First-principles data

Bi substituting for Pb in 4H-PbI2 (P63mc) (25% Bi) was studied in HSE06 (remark: doubtful: the run may have ended in a false, metastable or unconverged electronic or spin state), where its calculated largest spacing between adjacent energy levels near the Fermi level equals 1.658 eV, its calculated occupied-unoccupied gap equals 0.000 eV, its total magnetization of the cell equals 0.125 Bohr magnetons and its largest local magnetic moment (spin contribution) equals 0.075 Bohr magnetons. In experiments on PbI2 (P63mc), the band gap is 2.46 eV (nanostructure, 6 nm, band-edge photoluminescence peak wavelength).

A neutral Pt vacancy in Pt3Pd5 (R-3m) (32-atom cell) was studied in HLE17, where its electronic density of states near the Fermi level (within about 0.4 eV) equals 1.625 states/eV per atom.

Sr substituting for K in beta-KP2SbSe6 (P21) (1 in 4) was studied in r2SCAN+rVV10 (remark: doubtful: it includes the strain energy of another functional's geometry), where its substitution energy E_sub equals -1.18 eV.

A (100) thin film of zirconium tantalum carbide Zr3Ta2C5 (≈14-Å-thick layer, film plane {211} in the underlying cubic frame, outermost Ta exchanged for Al) was studied in HISS, where its calculated band gap equals 0.00 eV.

a (100)-oriented intermetallic TiCu8 surface (I4/mmm, No. 139) (film thickness 7.7 Å) was studied in r2SCAN, where its E_vac − E_F equals 4.63 eV.

the magnesium gallium germanide Mg2GaGe (P21/m, No. 11) was studied in AM05, where its electronic density of states near the Fermi level (within about 0.2 eV) equals 0.220 states/eV per atom.

Within WC, the rubidium zinc phosphide Rb4ZnP2 (R-3m, No. 166) (remark: doubtful: it includes the strain energy of another functional's geometry) is found to have a formation enthalpy of -0.37 eV per atom.

AgC2O2 (P21/c, No. 14) was studied in PBEsol, where its formation enthalpy equals -0.36 eV per atom.

Within rVV10, a nanosheet of zirconium titanium tin selenide Zr2TiSn2Se10 (C2/m, No. 12) (number of layers: 1) is found to have a valence band maximum below the vacuum level of 5.80 eV.

intermetallic Zr6Ru2LiZn3 (I4mm, No. 107) was studied in LDA, where its electronic density of states near the Fermi level (within about 0.4 eV) equals 0.654 states/eV per atom.

Within PBEsol, the (10-10) surface of Ta2W9Mo (P-3m1) (11.6 Å film) is found to have an E_surf of 3.75 J/m^2.

A (100) thin film of intermetallic BaAuSn (with a thickness of about 10 Å, orientation given in the ordered crystal's own axes) was studied in WC, where its E_vac − E_F equals 3.07 eV.

a (100)-oriented Sr4Sb2O surface (I4mm, No. 107) (film thickness 12.3 Å) was studied in MS2 (remark: doubtful: it includes the strain energy of another functional's geometry), where its E_surf equals 0.79 J/m^2.

ordered Mg0.25Cd0.25Hg0.5Te0.375Se0.625 (I4mm, No. 107) was studied in PBEsol (remark: doubtful: the cell and its end members may not have kept one structure), where its mixing enthalpy with respect to P4mm MgCdHg2Te4 and P4mm MgCdHg2Se4 equals 41.50 meV/atom.

Within r2SCAN, a neutral Se-on-Cd antisite (site 4 of 5) in Mg2Cd5Se2Te5 (Cm) (42-atom cell) is found to have an average displacement of first-nearest-neighbor atoms away from the defect site of 0.035 angstrom and a largest displacement magnitude among host-lattice atoms of 0.343 angstrom.

Silicon-site germanium (GeSi) in chromium silicon telluride (R-3, No. 148) (1 out of 6) was studied in LDA (remark: doubtful: it includes the strain energy of another functional's geometry), where its substitution energy E_sub equals 0.11 eV.